DFT results

Compound  Symmetry  Theory  Remark  net magnetization [Bohr magnetons per atom]  observed
Y8P3I8  P2/m  r²SCAN+rVV10  -  0.0  -
Fe2Pd3Pt3  Pmmm, #47  r2SCAN  the magnetic order is undecided  1.2  -
TiV2Sn  Fm-3m, #225  r2SCAN  -  0.0  -
Na2Mn3Cl8  R-3m, #166  HSE06  -  0.4  -
SrAuBi  P6_3/mmc, #194  r2SCAN  -  0.0  -
pyrochlore Lu2V2O7  Fd-3m  r²SCAN+U  -  0.2  net moment 0.176 μB/atom (at 5 K, by magnetisation measurements, on a polycrystal)
IrGa3  Pm-3n  PBE  -  0.0  -
TlLaSe2  Pmmn, #59  HSEsol  -  0.0  -
MgZr  P-6m2, #187  r2SCAN  -  0.0  -
CoFeF7  Imma  r2SCAN  -  0.0  -
CsBaCoFeO4  C2/m, #12  r2SCAN  -  0.0  -
Th2RuSi3  Fmmm, #69  PBE  -  0.0  -
KNaBa2F6  Fm-3m, #225  r2SCAN  -  0.0  -
URuSb  P-62m  r²SCAN+rVV10  -  0.7  -
Ba2SrWO6  C2/m, #12  PBEsol  -  0.0  -
Cu2NiO3  C2/m  r²SCAN+U  -  0.0  -
MnOF3  P42/mnm  r²SCAN+rVV10  the magnetic order is undecided  0.4  -
InPaF8  P-4, #81  r²SCAN+rVV10  -  0.0  -
NaFe2OF5  Pmc2_1, #26  r²SCAN+U  -  0.0  -
TlMnSe2  C2/m, #12  r2SCAN  -  0.0  -
NaVCl3  P312, #149  r²SCAN+U  -  0.0  -
Zr5Al3B  P6_3/mcm, #193  r2SCAN  -  0.0  -
K4Cr5O10  R-3m, #166  r2SCAN  the magnetic order is undecided  0.1  -
Pu2Pt3Au  R-3m, #166  PBE  -  1.8  -
CsCu2AuTe2  C2/m  r²SCAN+rVV10  -  0.0  -
Na3LaSb2  I-42d, #122  r²SCAN+rVV10  -  0.0  -
Gd2Au2Cd  P4/mbm, #127  r2SCAN  -  3.0  -
NaFeAs  P4/nmm, #129  PBE  -  0.0  -
CaEu2H6  I4/mmm, #139  r²SCAN+rVV10  the magnetic order is undecided  1.5  -
MnFe2F9  P4/mmm, #123  PBE  -  0.0  -
NiIr5P  P4/mmm, #123  r2SCAN  -  0.0  -
SnWO4  Pnna, #52  r2SCAN  -  0.0  -